Calculated properties

Al<sub>5</sub>GaN<sub>6</sub> (Pm, no. 6) / PET-OMAD-S (machine-learned potential) / volume 10.6 Å³/atom
B8 BeSe / DFT-PBEsol / energy relative to the zinc blende structure 434.0 meV/atom
GaLiO<sub>2</sub> (Cmmm, no. 65) / SevenNet-l3i5 (machine-learned potential) / volume 11.6 Å³/atom; vs observed: GaLiO2 (Pna21): volume = 10.75 Å³/atom (diffraction)
CCaO<sub>3</sub> (Pnma, no. 62), biaxially strained by +1.6% in the (001) plane / HSE06@PBE / calculated band gap 7.08 eV